DFT results

Formula; Space group; Theory; Volume [Å³ per atom]; experiment
monoclinic Y4HfTi2SnO14; C2/m, #12; GGA-PBEsol; 12.1; -
orthorhombic K2Na2Pb2PN3; Fmm2, #42; PET-MAD-S 1.6 (machine-learned potential); 23.1; -
ZrSnS2Se2; P2/m; PBE+D3(BJ); 23.8; -
trigonal TaNbN2; P321, #150; MACE-MPA-0 (machine-learned potential); 11.3; -
zinc-blende carborundum; -; optB88-vdW; 10.5; volume = 10.35 Å³/atom (diffraction)
AlInN2; P-4m2; AM05; 12.8; -
tetragonal BST 50/50; P4/mmm, #123; MACE-MPA-0 (machine-learned potential); 12.7; -
Sb2SSeI2; Pmc21; PBE+D3(BJ); 29.8; -